Simulation summary

Within r²SCAN, hexagonal ReHfSi (P-62m) is found to have a unit-cell parameter a of 6.932 Å and a c of 3.380 Å. In experiments on ReHfSi (P-62m), a = 6.924, c = 3.389 Å (X-ray powder diffraction). MoSiC2 (P-4m2) (under +1% of biaxial strain in the (001) plane (on the ordered crystal's own axes)) was studied in GGA-PBE, where its unit-cell parameter a equals 3.172 Å and its c equals 4.768 Å. Within GGA-PBEsol, silicon-site aluminum (Al_Si) in rhombohedral zinc metasilicate (ZnSiO₃) (R32) (site fraction 1/8) is found to have a unit-cell parameter a of 4.919 Å, a c of 12.84 Å, a doped-site bond distance d_avg, averaged over the 6 nearest neighbours of 1.919 Å and a relative change in volume per atom of 0.650 %. monoclinic ordered BiSbS₁.₅Te₁.₅ (Cm) was studied in PBE+D3(BJ), where its unit-cell parameter a equals 15.09 Å, its b lattice parameter equals 4.068 Å and its c equals 9.121 Å. B1 yttrium arsenide was studied in GGA-PBEsol, where its unit-cell parameter a equals 5.750 Å. As measured, it has a = 5.786 Å (NaCl type). Silicon-site aluminum (Al_Si) (next to 4 Si) in trigonal GeSi₂ (P3m1) (site fraction 1/16) was studied in GGA-PBEsol, where its unit-cell parameter a equals 3.903 Å, its c equals 9.585 Å, its doped-site bond distance d_avg, averaged over the 4 nearest neighbours equals 2.431 Å and its relative change in volume per atom equals 1.128 %. Molybdenum-site vanadium (site 3 of 3) in monoclinic ordered W₀.₂₅Mo₀.₇₅SSe (Cm) (8.33% V substitution) was studied in PBE+D3(BJ), where its unit-cell parameter a equals 25.26 Å, its b lattice parameter equals 3.221 Å, its c equals 5.569 Å, its doped-site bond distance d_avg, averaged over the 6 nearest neighbours equals 2.393 Å and its relative change in volume per atom equals -0.668 %. Within GGA-PBE, tetragonal Pb₄NiRh (I422) is found to have a unit-cell parameter a of 6.855 Å, a c of 5.763 Å, a density ρ of 12.15 g/cm^3, a mean NN distance of 2.919 Å and an average distance between Ni and its 10 nearest neighbours of 2.926 Å.